| Crystal | Space group | Theory | Result | observed |
|---|---|---|---|---|
| hexagonal Al2BaO4 | P63 | HSE06 | calculated direct gap Eg^dir 5.85 eV; calculated Eg^SOC 5.80 eV | optical gap 6.5 eV (roughly, at 10 K, by ultraviolet excitation spectroscopy, on a powder) |
| SrLaMgTaO6 | Pc | HSE06 | calculated direct gap Eg^dir 5.83 eV; calculated Eg^SOC 5.77 eV; calculated minimum direct band gap with spin-orbit coupling 5.77 eV | - |